First-principles data

Compound  Symmetry  Case  experiment  Theory  Remark  Calculated band gap [eV]
pseudowollastonite-type strontium metagermanate  -  -  band gap = 5.2 eV (optical transmission)  r²SCAN0  -  6.49
BiSb3S6  P21/m  -  -  HSE  -  1.40
SnZn12Mg3Se16  Cm, no. 8  treated as non-magnetic  -  r²SCANh  -  1.29
Li2ScIn2  I4/mmm  -  -  r²SCAN  -  0.00
TbH2Br  R-3m, no. 166  -  -  r²SCAN+rVV10  4f levels left out  2.01
1T-zirconium(IV) selenide  -  -  band gap = 1.12 eV (single crystal, optical absorption)  DD-RSH-CAM with spin-orbit coupling  -  0.84
Pb2Li7  P-3m1, no. 164  -  -  r²SCAN  -  0.00
Ni3La2  Cmce, no. 64  -  -  r²SCAN  -  0.00
Ca2Rb2O3  P21/c, no. 14  -  -  HSE  -  3.85
Zn15SrO16  Cm, no. 8  -  -  B3LYP  -  2.90
HfBa2O4  I4/mmm, no. 139  -  -  DD-r²SCANH with spin-orbit coupling  -  5.80
Bi4Te3S3  R3m, no. 160  -  Bi2Te1.5S1.5 (alloy, R-3m): band gap = 0.2 eV (ARPES at 10-80 K)  rev-vdW-DF2  -  0.33
CdCu2SiSe3S  Pmn21, no. 31  -  -  HSE  -  1.82
SrBrCl  Pnma, no. 62  -  -  r²SCAN  -  5.24
defect chalcopyrite cadmium aluminum sulfide  I-4, no. 82  start: r²SCAN  band gap = 4.2 eV (tetragonal, approximate)  GW (G0W0 from r²SCAN)  -  4.60
AgLi2F4  C2/c, no. 15  -  -  HSE  -  2.88